Computed values

At the PBE level, marcasite-type NiSb2 ((010) in-plane biaxial strain of -1.5%) shows a cell volume per atom of 21 Å^3/atom. Experiment gives unstrained NiSb2 (Pnnm) a volume of 19.00 Å³/atom (diffraction).

According to PBE, Ru2CoNiSi8 (P4mm) (external pressure of 12 GPa) has a cell volume per atom of 13 Å^3/atom.

At the PBE+D3(BJ) level, SiTe2 (Ibam) shows a cell volume per atom of 32 Å^3/atom.

According to SevenNet-l3i5 (machine-learned potential), cubic PbHfO3 (Pm-3m) (Pmmm prior to relaxation) has a cell volume per atom of 14 Å^3/atom. When PbHfO3 (Pbam) is measured, the volume is 13.97 Å³/atom (diffraction).

At the PBE level, BePtO3 (Cmcm) (external pressure of 4 GPa) shows a cell volume per atom of 12 Å^3/atom.

According to PBE, TaMo5N6 (C2/m) (external pressure of 6 GPa) has a cell volume per atom of 10 Å^3/atom.

According to PBEsol, ordered Sn0.125Si0.875 (P3m1) has a cell volume per atom of 22 Å^3/atom.

According to revTPSS, rock-salt PbS has a cell volume per atom of 26 Å^3/atom. Experiment gives it a volume of 25.86 Å³/atom (120 K, diffraction).

At the PBE level, Fe3NiAs2 (Pmc21) shows a cell volume per atom of 13 Å^3/atom.

According to EAM (force field), Co2PdNi (P21/m) has a cell volume per atom of 12 Å^3/atom.

At the r2SCAN level, SrHfPt2Ga2 (Imm2) (at 0.5 GPa) shows a cell volume per atom of 20 Å^3/atom.

According to PET-OMat-S (machine-learned potential), Ge3P4 (P63/m) has a cell volume per atom of 24 Å^3/atom.

According to PBE, Fe7Ni (Im-3m) (+3% uniaxial deformation along [110]) has a cell volume per atom of 12 Å^3/atom.

At the PBEsol level, VN (Fm-3m) shows a cell volume per atom of 8 Å^3/atom. As measured, it has a volume of 8.77 Å³/atom (diffraction).

According to SevenNet-l3i5 (machine-learned potential), MgGeO3 (I4/mcm) (at 2.5 GPa) has a cell volume per atom of 10 Å^3/atom. In experiments on MgGeO3 (C2/c) at ambient pressure, the volume is 10.88 Å³/atom (293 K, diffraction).

According to r2SCAN, RbCa4AsO3 (P-6m2) has a cell volume per atom of 24 Å^3/atom.

According to LDA, IrFeCoSi (F-43m) has a cell volume per atom of 12 Å^3/atom.

According to MACE-MPA-0 (machine-learned potential), HfTaC2 (P2/m) has a cell volume per atom of 12 Å^3/atom.

At the vdW-DF-C09 level, BiRuLa2O6 (R3) (external pressure of 5 GPa) shows a cell volume per atom of 14 Å^3/atom.

At the GFN1-xTB (tight binding) level, TiS3 (P21/m) (remark: doubtful) shows a cell volume per atom of 16 Å^3/atom. As measured, it has a volume of 18.12 Å³/atom (293 K, diffraction).

At the PBE level, B1 YAs shows a cell volume per atom of 25 Å^3/atom. As measured, YAs (Fm-3m) has a volume of 24.21 Å³/atom (diffraction).

According to MACE-MPA-0 (machine-learned potential), Sr2RuNbO6 (I4/m) (-1% uniaxial strain along [110]) has a cell volume per atom of 13 Å^3/atom.

According to PET-OMat-S (machine-learned potential), Sr2AuCrO4 (P4/mmm) (remark: not the ground state) has a cell volume per atom of 15 Å^3/atom.

According to MACE-MPA-0 (machine-learned potential), rock-salt CoO (Fm-3m) (remark: not the ground state) has a cell volume per atom of 10 Å^3/atom. Measurements on CoO (Fm-3m) find a volume of 9.71 Å³/atom (diffraction).